DFT results

Hf$_2$Se$_2$Te$_4$Zr (#156) (uniaxially strained by +1.6% along [11$\bar{2}$0], zero transverse strain) was studied in HSE06+D3(BJ), where its calculated VBM–CBM gap equals 0.00 eV.
the copper germanide Cu$_7$Ge (#225) (+1.5% [110]/[001] shear strain) was studied in BEEF-vdW, where its calculated VBM–CBM gap equals 0.00 eV.
the niobium chromium carbide NbCrC$_2$ (#123) was studied in r2SCAN+rVV10, where its calculated VBM–CBM gap equals 0.00 eV.
V2NiPt2Pd (Pmm2) was studied in HSE12, where its calculated VBM–CBM gap equals 0.00 eV.
wurtzite GaP (P63mc) (at 1 GPa) was studied in evGW0@PBEsol, where its calculated VBM–CBM gap equals 2.25 eV. As measured, GaP (P63mc) has a band gap of 2.19 eV (nanostructure, film, 10 K, photoluminescence excitation).
Within HISS, the titanium palladium antimonide TiPd$_2$Sb (#123) is found to have a calculated VBM–CBM gap of 0.00 eV.
Within TPSSh, half-Heusler GaPtTa is found to have a calculated VBM–CBM gap of 1.50 eV.
Within DSH, NaZn2AlS4 (I-42m) is found to have a calculated VBM–CBM gap of 4.47 eV.